First-principles data

compound & symmetry & functional & V/N [Å³/atom] & experiment \\
\hline
Pd2Bi2TeSe & P21 & DFT (r2SCAN) & 24.2 & - \\
cubic SRO & Pm$\bar{3}$m & hybrid DFT (HSE06) & 12.0 & SrRuO3 (Pnma): volume = 12.08 Å³/atom (diffraction) \\
Pt12Sn3Pb & Im-3m & PET-OMAD-S (machine-learned potential) & 16.2 & - \\
FePd6Hg & P4/mmm & DFT (PBEsol) & 14.9 & - \\
CsLaTe2 & R-3m & hybrid DFT (HSE06) & 43.6 & - \\
PbCuLuSe$_3$ & Cmcm & PET-OMat-S (machine-learned potential) & 23.8 & - \\
In$_6$Au$_7$Sb$_2$ & P$\bar{3}$m1 & PET-OMAD-S (machine-learned potential) & 22.5 & - \\
Ni$_4$PtPd$_3$Fe$_6$ & P1 & DFT (r2SCAN) & 12.6 & - \\
Ga$_6$Pd$_4$Ca & P$\bar{6}$m2 & OFR2 & 16.7 & - \\
PdNi$_2$Si$_4$ & Cm & DFT (r2SCAN) & 13.7 & - \\
silicon mononitride & Pnnm & DFT (r2SCAN) & 12.5 & - \\
PdLaAs & Cmcm & DFT (PBEsol) & 21.7 & - \\